hexagonal Cr₂GaC in No. 194 was studied in OFR2 (remark: in its own antiferromagnetic order), where its total magnetic moment per atom equals 0.00 μB/atom.

L12 YPt₃ in No. 221 was studied in r²SCAN, where its atomization energy per atom equals 6.33 eV/atom.

Within B3LYP, kamiokite (Fe₂Mo₃O₈) is found to have a ΔE_f of -1.99 eV/atom.

skutterudite CoAs₃ was studied in optB88-vdW, where its bulk modulus B_0 equals 112 GPa. Experiment gives it a bulk modulus of 101 GPa (skutterudite).

cubic ZrO2 in Fm-3m was studied in HSE06, where its ΔE_f equals -3.54 eV/atom. As measured, ZrO2 (baddeleyite, P21/c) has a formation enthalpy of -3.8023 eV/atom.

γ-InSe in No. 160 was studied in optB86b-vdW, where its ΔE_f equals -0.48 eV/atom. When it is measured, the formation enthalpy is -118 kJ/mol (at 298 K).

Within RPBE, YAlO₃ perovskite is found to have an orientation-averaged shear modulus G of 106 GPa, an isotropic Young's modulus of 265 GPa, an aggregate Poisson's ratio of 0.252, a stiffness matrix element C11 of 282 GPa, a stiffness matrix element C12 of 121 GPa and a stiffness matrix element C13 of 106 GPa.

Within BLYP, greenockite (CdS) (remark: without LO-TO splitting) is found to have a top zone-centre optical mode of 266 cm^-1. When CdS (F-43m) is measured, the highest zone-centre phonon is 246 cm⁻¹ (film, 4.1 nm, 100 K, in situ resonant Raman).

tetragonal YNi₂B₂C in No. 139 was studied in PBEsol, at 300 K with vibrations, on the crystal relaxed again in that, where its mean atomic volume equals 10.7 A^3/atom.

fcc Ca in Fm-3m was studied in rVV10, where its orientation-averaged shear modulus G equals 7.45 GPa, its isotropic Young's modulus equals 19.7 GPa, its aggregate Poisson's ratio equals 0.319, its stiffness matrix element C11 equals 23.2 GPa, its stiffness matrix element C12 equals 15.5 GPa and its stiffness matrix element C13 equals 15.5 GPa. Measurements on it find a shear modulus of 7.85 GPa (348 K), a Young's modulus of 20 GPa (fcc), a Poisson's ratio of 0.31 (fcc, polycrystal, derived from measured elastic moduli), a C11 of 28 GPa and a C12 of 18 GPa.

Within revPBE, cubic PbF₂ is found to have a compressional wave velocity v_p of 3.46 km/s, a transverse elastic wave velocity of 1.70 km/s and a Θ_D of 214 K. Experimentally, it has a longitudinal speed of sound of 3.43 km/s (fluorite, polycrystal), a transverse speed of sound of 1.7 km/s (fluorite, 298 K, Hill average of single-crystal elastic constants, resonance) and a Debye temperature of 219 K (cubic).

Within r2SCAN+rVV10, cubic Co₃Al₂Si₃O₁₂ in No. 230 is found to have an orientation-averaged shear modulus G of 97.1 GPa, an isotropic Young's modulus of 250 GPa, an aggregate Poisson's ratio of 0.285, a stiffness matrix element C11 of 327 GPa, a stiffness matrix element C12 of 126 GPa and a stiffness matrix element C13 of 126 GPa.

KAl3(SO4)2(OH)6 in R-3m was studied in optB86b-vdW, Reuss's bound, as under hydrostatic pressure, where its bulk modulus B_0 equals 59 GPa.

L12 LuPt3 in Pm-3m was studied in r2SCAN+D3, where its mean atomic volume equals 16.4 A^3/atom. As measured, it has a volume of 16.33 Å³/atom (diffraction).

cubic LaOs₄Sb₁₂ in No. 204 was studied in r2SCAN+rVV10, where its atomization energy per atom equals 4.51 eV/atom.

Within BLYP, calcite (CaCO₃) is found to have a mean atomic volume of 13.0 A^3/atom. Experimentally, it has a volume of 12.24 Å³/atom (diffraction).